First-principles data

## HfZr2Nb2O10 [R-3m]
PBE results
atomic volume: 10.8 Å^3/atom

## NbTa2ReS8 [P3m1, #156]
LDA results
remark: doubtful: it includes the strain energy of another functional's geometry
formation enthalpy: -1.05 eV/atom

## TiTaCr2C2 [P4mm]
SevenNet-0 (machine-learned potential) results
formation enthalpy: -0.53 eV/atom

## ZrS2 [Pca21]
PBEsol results
formation enthalpy: -1.55 eV/atom
experiment: ZrS2 (P-3m1): formation enthalpy = -135.3 kcal/mol, or -1.956 eV/atom (298 K)

## Sc2AlN3 [C2/c, #15], ε_biax = +1% in the (100) plane
PBE results
calculated E_gap: 0.48 eV

## cubic CaVO3 [Pm-3m], at 12 GPa
PET-OMat-S (machine-learned potential) results
atomic volume: 10.7 Å^3/atom

## KNbCl6 [F-43m, #216]
PBE+D3(BJ) results
remark: doubtful
electron effective mass m*: 1.55 m_e

## In6PAs4Sb [P3m1, #156], +1.2% strain applied along the [0001] axis
PBE results
strain energy: 1.003 meV per atom
uniaxial normal stress (compression negative): 0.973 GPa

## RbGaF4 [I-4m2]
LDA results
lowest q = 0 optical phonon frequency ν_opt (minus sign if imaginary): -39.54 cm⁻¹

## ordered W0.5Mo0.5O3 [P21, #4], +2.25% uniaxial deformation along [100], cell otherwise fixed
r2SCAN results
remark: doubtful
electron effective mass m*: 0.54 m_e

## ZrTiMo2Si4 [Pmm2, #25], +1% strain applied along the [001] axis
r2SCAN results
atomic volume: 15.8 Å^3/atom

## Hg4TeSeS2 [Cm]
revPBE results
arithmetic mean of the Voigt and Reuss shear moduli: 13.34 GPa
Hill-averaged Young's modulus: 36.24 GPa
transverse elastic wave velocity in the polycrystal: 1.369 km s⁻¹
Debye temperature from elastic constants: 145.6 K

## In5GaN6 [P3m1], -2% uniaxial strain along [11-20]
HSE06 results
calculated E_gap: 0.80 eV

## MgCdW2O8 [P2, #3]
PBE results
mean distance d_avg of the 6 nearest atoms from the Cd site: 2.284 angstrom

## ZrV3Si8 [C222, #21]
PBEsol results
atomic volume: 13.4 Å^3/atom

## MoN [P63/mmc, #194]
PBEsol results
electronic density of states near the Fermi level (within about 0.2 eV): 0.381 states/eV per atom
arithmetic mean of the Voigt and Reuss shear moduli: 232.8 GPa
Hill-averaged Young's modulus: 580.6 GPa
energy relative to the P63mc phase: 10.65 meV per atom
Hill-averaged Poisson ratio: 0.247
longitudinal acoustic velocity (polycrystalline average): 8.630 km s⁻¹
experiment: MoN (P63mc): shear modulus = 190 GPa (ultrasonic sound velocities)

## InGaPAs [R3m], +3.6% biaxial strain in the (0001) plane
r2SCAN results
atomic volume: 25.6 Å^3/atom

## Fe2Co3Ni3 [Pmmm], +4.5% biaxial strain in the (001) plane, other dimensions held
PBEsol results
electronic density of states near the Fermi level (within about 0.2 eV): 0.906 states/eV per atom
spin polarization near E_F: -65.39 %
maximum local spin moment: 2.735 μ_B
mean biaxial stress (tension positive): 17.45 GPa

## FeCoB2 [I-4m2, #119], ε_biax = -2.25% in the (001) plane
LDA results
electronic density of states near the Fermi level (within about 0.2 eV): 0.609 states/eV per atom
spin polarization near E_F: -39.75 %
maximum local spin moment: 1.360 μ_B

## PbHgTe2 [R3m, #160]
PBE+D3(BJ) results
lattice constant a: 4.573 angstrom
cell parameter along the c axis: 24.88 angstrom
mass per unit volume: 7.329 g cm⁻³
mean nearest-neighbour (NN) spacing: 2.902 angstrom

## TiNbRu2 [Pmma, #51]
PBE results
mass per unit volume: 9.315 g cm⁻³
mean nearest-neighbour (NN) spacing: 2.646 angstrom
lattice constant a: 4.423 angstrom
b-axis lattice constant: 3.080 angstrom
cell parameter along the c axis: 8.976 angstrom
mean distance d_avg of the 14 nearest atoms from the Nb site: 2.917 angstrom

## TiPtSi2 [P21/m, #11], ε_biax = +2.25% in the (001) plane
PBEsol results
atomic volume: 15.6 Å^3/atom

## SnGe5Si10 [P1], -3.6% uniaxial strain along [010]
PBEsol results
remark: doubtful: the gap is so narrow that the bands may be crossed or inverted
calculated E_gap: 0.02 eV

## rock-salt NaBr, 3 GPa
CHGNet 0.3.0+D3(BJ) (machine-learned potential) results
atomic volume: 23.3 Å^3/atom
experiment: NaBr (Fm-3m) at ambient pressure: volume = 26.64 Å³/atom (diffraction)